First-principles data

Experiment gives SrBi2O6 (P-31m) a = 5.541, c = 5.34 Å (diffraction). With r²SCAN, we obtain for SrBi2O6 (P-31m) a lattice parameter along the a axis of 5.586 Å and a unit cell dimension c of 5.367 Å. With r²SCAN, we obtain for Zn substituting for Cd in CuCd2GaTe4 (I-42m) (1 in 8) a lattice parameter along the a axis of 6.243 Å, a unit cell dimension c of 12.61 Å, a mean distance between the dopant and its 4 nearest neighbours of 2.664 Å and a ΔV_atom/V_atom of -1.320 %.